| Crystal | Symmetry | observed | Functional | Remark | Result |
|---|---|---|---|---|---|
| zinc sulfide ZnS | Pm-3n, no. 223 | ZnS (16-layer polytype, P63mc): volume = 19.78 Å³/atom (diffraction) | r2SCANh | - | cell volume per atom 24.4 A^3/atom |
| intermetallic Sc6Zr2Fe | I4/mmm, no. 139 | - | GGA-PBEsol | - | cell volume per atom 21.3 A^3/atom |
| TlSbO2 | C2/c, no. 15 | - | r2SCAN+rVV10 | - | calculated band gap Eg 1.34 eV |
| chalcopyrite BeSiN2 | I-42d, no. 122 | BeSiN2 (wurtzite, P63mc): density = 3.24 g/cm³ (X-ray density) | r²SCAN | - | D_calc 3.25 g/cm³; cohesive energy 5.91 eV/atom |
| manganese vanadium bromide MnVBr6 | C2, no. 5 | - | r2SCAN+U+rVV10 | the magnetic order is undecided | maximum local moment m_max 4.08 Bohr magnetons; μ0M 0.31 T; E(lowest non-FM order) − E(FM) 2.3 meV per magnetic atom |
| Ba2MnIF5 | C2/m, no. 12 | - | HSE | - | calculated Eg^dir 5.19 eV; D_calc 5.02 g/cm³ |
| copper iridium sulfide CuIrS3 | Cmc2_1, no. 36 | - | r2SCANh | - | heat of formation -0.52 eV/atom |
| rubidium potassium oxide RbK5O3 | P3m1, no. 156 | - | HSE | - | calculated Eg^dir 3.33 eV |
| Sr3Co2O8 | R-3m | - | r²SCAN | - | net magnetic moment μ 0.00 μB/atom |
| Si2O3(OH)2·3H2O | P1 | - | r²SCAN | - | D_calc 1.57 g/cm³; ΔE vs. competing phases 29 meV/atom; cohesive energy 4.49 eV/atom |
| CaB2C2 | I4/mcm, no. 140 | - | r²SCAN | - | D_calc 2.70 g/cm³ |
| URhPdGaGe | P4/nmm | - | r²SCAN | - | heat of formation -0.64 eV/atom |
| ordered W0.5Mo0.5Ni2Ir | P4/mmm, no. 123 | - | r²SCAN | - | bulk modulus 290 GPa |
| Rb2Ca(SeO3)2 | R-3m, no. 166 | - | DD-r2SCANH with spin-orbit coupling | - | DD-r²SCANH direct–fundamental gap difference Eg,dir − Eg 0.07 eV |
| SrSiH2 | Pnma, no. 62 | - | r²SCAN | - | net magnetic moment μ 0.00 μB/atom |
| thallium bismuth oxide TlBiO2 | P4mm, no. 99 | - | rev-vdW-DF2 | - | cell volume per atom 20.1 A^3/atom |